Gd₂Zn₁₇ (space group R-3m, #166) by DFT-r2SCAN -> cell volume per atom 15.6 Å³ per atom [measured: volume = 16.19 Å³/atom (diffraction)]
ordered Mg₀.₂₅Hg₀.₇₅Se (space group I-42m, #121) by r2SCAN+rVV10 -> cell volume per atom 28.2 Å³ per atom
LaAcNiGaO6 (space group Cm) by r2SCAN+U -> cell volume per atom 11.9 Å³ per atom
ScRh₃Zn₄ (space group Cmcm, #63) by DFT-r2SCAN -> cell volume per atom 14.2 Å³ per atom
EuIn₂O₄ (space group Fd-3m, #227) by r2SCAN+rVV10 -> cell volume per atom 14.9 Å³ per atom
Rb₂HfSb₂ (space group Ibam, #72) by DFT-PBE -> cell volume per atom 44.0 Å³ per atom
LiNbNi₂Sb₂ (space group I-42d, #122) by DFT-r2SCAN -> cell volume per atom 17.3 Å³ per atom
SrTa₂O₆ (space group Pbam, #55) by DFT-r2SCAN -> cell volume per atom 13.4 Å³ per atom [measured: SrTa2O6 (Pnma): volume = 13.12 Å³/atom (diffraction)]
RbMn₂TaS₄ (space group Cm, #8) by r2SCAN+rVV10 -> cell volume per atom 28.4 Å³ per atom
C15 MgCu₂ by DFT-r2SCAN -> cell volume per atom 14.0 Å³ per atom [measured: volume = 14.42 Å³/atom (diffraction)]
KHg₂ (space group P6/mmm, #191) by DFT-r2SCAN -> cell volume per atom 31.0 Å³ per atom [measured: KHg2 (Imma): volume = 30.55 Å³/atom (diffraction)]
Mn(SeO₃)₂ (space group Pa-3, #205) by DFT-r2SCAN -> cell volume per atom 13.1 Å³ per atom